Simulation summary

orthorhombic CaPd in Pnma
functional: r²SCAN
bulk modulus: 53 GPa

triclinic RbNbO3
functional: r²SCAN
bulk modulus: 45 GPa

monoclinic Rh2ZnAl8 in C2/m
functional: r²SCAN
bulk modulus: 124 GPa

Hf5NbRh4 in P4/mmm
functional: r²SCAN
bulk modulus: 175 GPa

KCaCl3 in Pm-3m
functional: r2SCAN+rVV10
bulk modulus: 29 GPa

tetragonal YPd6Sb in P4/mmm
functional: r²SCAN
bulk modulus: 149 GPa

EuCuAs in P63/mmc
functional: r²SCAN
bulk modulus: 70 GPa

trigonal CaRhRuO6 in P-31c
functional: r²SCAN
bulk modulus: 108 GPa

orthorhombic NdNiAl4 in Cmcm
functional: r²SCAN
bulk modulus: 94 GPa

tetragonal La7GaBi2N2 in I4/mmm
functional: r2SCAN+rVV10
bulk modulus: 63 GPa

Co3Ti(PO4)4 in Pm
functional: r2SCAN+U
bulk modulus: 64 GPa

rhombohedral ZrCl in R-3m
functional: r2SCAN+rVV10
bulk modulus: 44 GPa

tetragonal Au4Zn3Al in I4/mmm
functional: r²SCAN
bulk modulus: 137 GPa

rhombohedral EuCu5In in R-3m
functional: r²SCAN
bulk modulus: 97 GPa

tetragonal Y5RuAg4 in P4/mmm
functional: r²SCAN
bulk modulus: 79 GPa

monoclinic C5H5AgN2O2 in P21/c
functional: r2SCAN+rVV10
bulk modulus: 30 GPa

C14 Laves phase TiFe2
functional: r²SCAN
bulk modulus: 146 GPa
expt.: bulk modulus 193 GPa (powder, energy-dispersive XRD in diamond anvil cell)

Sc2NiCu in P4/mmm
functional: r²SCAN
bulk modulus: 106 GPa

tetragonal CaMg3SiN4 in I41/a
functional: r²SCAN
bulk modulus: 129 GPa

triclinic PtS4F in P-1
functional: r2SCAN+rVV10
bulk modulus: 24 GPa

Y2FeGe2 in C2/m
functional: r²SCAN
bulk modulus: 88 GPa

LaPt2GeSi in P4/nmm
functional: r²SCAN
bulk modulus: 145 GPa

tetragonal PdCu4 in I4/m
functional: r²SCAN
bulk modulus: 168 GPa

cubic VCrMnSi in F-43m
functional: r²SCAN
bulk modulus: 215 GPa